Calculated properties

Q: What does PBE give for Hf2RuNi (I4/mmm) (remark: doubtful)?
A: The total-energy difference E − E(ordered P4/mmm) is 27.23 meV per atom.

Q: What does RPBE give for Mg3ZnO4 (Imm2) (+2% uniaxial strain along [100])?
A: The orientationally averaged effective hole mass (harmonic average) is 1.988 m_e.

Q: What does PET-MAD-S 1.6+D3(BJ) (machine-learned potential) give for InN?
A: The Voigt–Reuss–Hill shear modulus is 54.16 GPa, the Young's modulus E in the Hill approximation is 144.2 GPa, the elastic stiffness c11 is 223.6 GPa, the elastic stiffness c12 is 115.7 GPa, the elastic stiffness c13 is 95.16 GPa and the elastic stiffness c33 is 226.5 GPa.
As measured, InN (P63mc) has a C12 of 104 GPa (298 K). As measured, InN (P63mc) has a C11 of 225 GPa (film, grazing-incidence inelastic x-ray scattering), a C13 of 108 GPa (film, grazing-incidence inelastic x-ray scattering) and a C33 of 265 GPa (film, grazing-incidence inelastic x-ray scattering).

Task: estimate the PBE result for Ta2HfNbCo6Ge2 (P3m1).
Answer: volumetric mass density 11.65 g/cc, nearest-neighbor distance averaged over all atoms 2.517 Å, unit cell dimension a 4.926 Å, length of lattice vector c 7.681 Å and average of the 6 shortest interatomic distances from the Ge site 2.415 Å

Q: What does PBEsol give for NaSrNbBiO6 (F-43m) (in the unit cell of NaBaNbBiO6)?
A: The DOS near EF (about ±0.2 eV) is 0.179 states/eV per atom.

Task: estimate the r2SCAN result for AgCu3O2 (R-3m) (pressure: 16 GPa).
Answer: mean atomic volume 12.4 A^3/atom

Q: What does r2SCAN give for GeSi3C6 (Cm)?
A: The DOS near EF (about ±0.2 eV) is 0.083 states/eV per atom.

Task: estimate the PBE result for Au2AsPO8 (C2).
Answer: minimum distance from As to its nearest neighbors 1.732 Å and maximum distance from As to its first-shell neighbors 1.737 Å

Task: estimate the r2SCAN result for α-WB (I41/amd) (-3% uniaxial strain along [110]).
Answer: average lateral strain 0.742 %

Q: What does PBE0@PBE give for a free-standing 2D crystal of SnPtS3Se?
A: The theoretical smallest direct gap is 3.148 eV.

Q: What does PBEsol give for Ti2CN (P3m1) (remark: doubtful: it includes the strain energy of another functional's geometry)?
A: The ΔHf is -1.43 eV per atom.

Task: estimate the revPBE result for ordered AuCl0.5I0.5 (Amm2).
Answer: DOS near EF (about ±0.2 eV) 0.142 states/eV per atom

Task: estimate the MACE-MPA-0 (machine-learned potential) result for FeNiO2 (C2/m) ((100)-plane biaxial strain: +2%, cell clamped out of plane) (remark: doubtful).
Answer: E_strained − E_unstrained 10.67 meV per atom and average in-plane stress (σxx + σyy)/2 (tensile > 0) 8.021 GPa

Q: What does MEAM (force field) give for MnFe2Co4Ni5 (Pmmm) (+3.6% uniaxial strain along [001], other dimensions held)?
A: The E_strained − E_unstrained is 11.80 meV per atom and the σ_uniaxial (tensile > 0) is 9.043 GPa.

Q: What does PBEsol give for Nb2MoCN2 (P3m1)?
A: The bulk resistivity × MFP, c direction is 57.12 10⁻¹⁶ Ω m².

Task: estimate the PBE result for Hf2ZrO6 (P-3m1).
Answer: mean atomic volume 11.0 A^3/atom

Q: What does optB88-vdW give for CsAlSeTe (Fmmm) (+3% uniaxial strain along [010])?
A: The average electron effective mass is 0.42 m_e.

Task: estimate the r²SCAN+rVV10 result for L10 NiMn (P4/mmm).
Answer: net spin moment 2.38 Bohr magnetons per atom

Q: What does PBEsol give for a free-standing 2D crystal of PdNb2S6?
A: The DOS near EF (about ±0.2 eV) is 0.157 states/eV per atom.

Q: What does AM05 give for Ga6AlP3As4 (R3m)?
A: The theoretical smallest direct gap is 1.055 eV.

Task: estimate the PBE result for ordered Sn0.25Ge0.75O2 (Cmmm) (uniaxial [001] strain of -1.5%).
Answer: unit cell dimension a 6.460 Å, b-axis length 6.545 Å, length of lattice vector c 5.909 Å, volumetric mass density 6.175 g/cc, nearest-neighbor distance averaged over all atoms 1.915 Å and minimum distance from Sn to its nearest neighbors 2.033 Å

Task: estimate the r²SCAN+D3(BJ) result for TaMo3S8 (P-6m2) (uniaxial [0001] strain of +1.5%).
Answer: mean atomic volume 18.5 A^3/atom

Q: What does PBE give for CdSiN2 (P-6m2) (in the unit cell of ZnSiN2)?
A: The DOS near EF (about ±0.2 eV) is 0.429 states/eV per atom and the average electron speed at the Fermi level is 3.989 10⁵ m/s.

Task: estimate the PBE result for ordered SnReS3.5Se0.5 (P3m1).
Answer: DOS near EF (about ±0.4 eV) 0.357 states/eV per atom

Task: estimate the LDA (VWN) result for GaAl2P3 (I-4m2) (biaxial ε∥ = +2%, (100) plane) (remark: doubtful).
Answer: average electron effective mass 0.34 m_e

Q: What does HSE06 give for sarcopside-type Ni3P2O8 (pressure: 6 GPa)?
A: The net spin moment is 0.46 Bohr magnetons per atom.

Task: estimate the PBE result for ordered SnSe0.25S0.25Te0.5 (P2/m) (remark: without LO-TO splitting).
Answer: highest phonon wavenumber at q = 0 (without LO–TO splitting) 146 1/cm

Task: estimate the PBE result for Mo2P3F3 (Cmmm) (pressure: 1.5 GPa).
Answer: theoretical band gap 0.00 eV

Q: What does SCAN give for ordered TaW0.5Mo0.5P2 (Pmm2) (+1% uniaxial deformation along [100], cell otherwise fixed)?
A: The DOS near EF (about ±0.2 eV) is 0.434 states/eV per atom.

Q: What does PBEsol give for SnSi4C5 (P3m1)?
A: The average electron effective mass is 0.33 m_e.

Q: What does PBEsol give for ordered Zr0.8Hf0.2Se2 (Immm)?
A: The DOS near EF (about ±0.4 eV) is 0.691 states/eV per atom.

Q: What does PBE give for Ge3Si5 (P3m1) (-3% biaxial strain in the (0001) plane) (remark: doubtful: the gap is so narrow that the bands may be crossed or inverted)?
A: The theoretical band gap is 0.06 eV.